First-principles data

Ba2AlTaO6 (P4/mmm), +1% (100) biaxial strain | PET-OMat-S (machine-learned potential) | average volume per atom 13.4 Å3/atom
In4SeS3 (P-3m1), +2% (0001) biaxial strain | PET-OMAD-S+D3(BJ) (machine-learned potential) | average volume per atom 26.0 Å3/atom
Ba2HfNbO6 (P4/mmm) | PBEsol | average volume per atom 13.9 Å3/atom
Tl2Ga2SeTe3 (Cmcm) | PET-OMAD-S (machine-learned potential) | average volume per atom 28.5 Å3/atom
SnSb2O6 (R3), R3 order with 80% unlike pairs | PBEsol | average volume per atom 15.0 Å3/atom
In3Al2As5 (Cm), -1.5% (100) biaxial strain | MACE-MPA-0+D3(BJ) (machine-learned potential) | average volume per atom 25.6 Å3/atom
ZrTaWN3 (P3m1), at 20 GPa | PET-OMAD-S (machine-learned potential) | average volume per atom 10.1 Å3/atom
Cd5SSe2Te2 (R3m), -0.5% uniaxial strain along [0001] | Stillinger-Weber (force field) | average volume per atom 29.4 Å3/atom
alpha-HgI2 (P4_2/nmc) | LDA | average volume per atom 37.5 Å3/atom; vs measured: volume = 39.46 Å³/atom (diffraction)
CrB-type SrSi | PBEsol | average volume per atom 26.9 Å3/atom; vs measured: volume = 27.64 Å³/atom (diffraction)
MoAs (I4_1md), +0.5% (001) biaxial strain | PET-OMAD-S (machine-learned potential) | average volume per atom 15.9 Å3/atom
Ir4CoAl3 (P3m1) | PBEsol | average volume per atom 13.5 Å3/atom